First-principles data

compound	space group	case	functional	remark	work function [eV]	experiment
(1 1 0)-oriented Al2Ag5 surface	I4/mmm, no. 139	slab thickness = 8.7 Å	DFT (r2SCAN)	doubtful	4.33	-
(1 1 0)-oriented AlZnPtRu surface	F-43m, no. 216	slab thickness = 17.0 Å	DFT (r2SCAN)	-	4.86	-
Fe3Pt2Pd	P4/mmm	(110) surface, 7.6 Å film	DFT-PBEsol	-	4.95	-
BaMg3	Fm-3m	(110) surface, 11.0 Å film	N12-SX	-	2.23	-
(11-20)-oriented Al2Pd4Mg3 surface	P-3m1, no. 164	slab thickness = 8.7 Å	DFT-PBEsol	-	4.21	-
(10-10)-oriented LaSr2Te3 surface	P-3m1, no. 164	slab thickness = 11.9 Å	MVS	-	3.26	-
Rh2Ti	-	(010) film, thickness: approx. 8 Å	vdW-DF3-opt2	-	4.74	-
(0 1 0)-oriented Ga6CuPd5 surface	Cmmm, no. 65	slab thickness = 6.5 Å	hybrid DFT (HSE06)	-	4.71	-
VTiC2	-	(11-20) film, approximately 7 Å thick, indexed in the ordered unit cell, with Cr on the outermost V sites	DFT (r2SCAN)	-	4.03	-
LaHfRh2	P4/mmm	(110) surface, 4.6 Å film	HSEsol	-	3.27	-
(10-10)-oriented OsScGe surface	P-62m, no. 189	slab thickness = 18.0 Å	HSEsol	doubtful	4.23	-
(0 1 0)-oriented Al2ZnPt3Zr3 surface	Amm2, no. 38	slab thickness = 18.3 Å	HSEsol+SOC	-	4.03	-
(0 0 1)-oriented MoNaF6 surface	Fm-3m, no. 225	slab thickness = 12.6 Å	r2SCAN+rVV10	-	5.89	-
(0 1 0)-oriented Sn2Al2GaRhSc3 surface	Amm2, no. 38	slab thickness = 17.9 Å	DFT (r2SCAN)	-	3.85	-
YScPd2	P4/mmm	(110) surface, 9.5 Å film	hybrid DFT (HSE06)	-	3.21	-
Sc4Au3Ge	R-3m	(10-10) surface, 4.1 Å film	r2SCAN+SOC	-	3.42	-
(1 1 0)-oriented GaCu4Y5 surface	P4/mmm, no. 123	slab thickness = 7.3 Å	r2SCAN+D3(BJ)	-	3.33	-
Fe2Pt2PdNi2	C2/m	(100) surface, 8.1 Å film	rMS-RPBEl	-	4.35	-
(0 0 1)-oriented Al2Zn2Au5 surface	C2/m, no. 12	slab thickness = 10.4 Å	TM	-	4.50	-
(1 1 0)-oriented FeSi2 surface	Fm-3m, no. 225	slab thickness = 9.4 Å	r2SCAN+rVV10	-	4.88	FeSi2 (Cmce): work function 4.7 eV (film, ultraviolet photoelectron spectroscopy)
(1 1 0)-oriented GaNiRhMn surface	F-43m, no. 216	slab thickness = 4.2 Å	PBEsol+SOC	-	4.58	-
PtSi	-	(101) film, thickness: approx. 8 Å	DFT-PBEsol	-	4.73	-
In5Ag	-	(110) film, thickness: approx. 9 Å	v2-sregTM	-	4.07	-
MoNb8	-	(110) film, thickness of about 14 Å, with substitution of the outermost Nb by Ta	DFT-PBEsol	-	4.85	-